Within revPBE+SOC, alpha-Sn (uniaxial strain ε = -1% along [111]) is found to have a density of states within about 0.2 eV of the Fermi level of 0.062 states/eV per atom. Within DFT (PBEsol), Ta2GaC MAX phase in P63/mmc is found to have a resistivity from phonons at 300 K (in the basal plane) of 13.93 μΩ cm, a resistivity from phonons at 300 K (along c) of 43.01 μΩ cm, an electron-phonon coupling constant λ of 0.394 and an electrons' mean free path at 300 K of 7.814 nm. Within DFT-LDA, OsAl in Pm-3m is found to have a volume of 13.1 Å³/atom. CuAl2 in P-3m1, trigonal was studied in EAM (force field) (remark: doubtful: it relaxed to a cell whose proportions differ from the given one's by over 8%), where its volume equals 15.2 Å³/atom. In experiments on CuAl2 (I4/mcm), the volume is 14.96 Å³/atom (diffraction).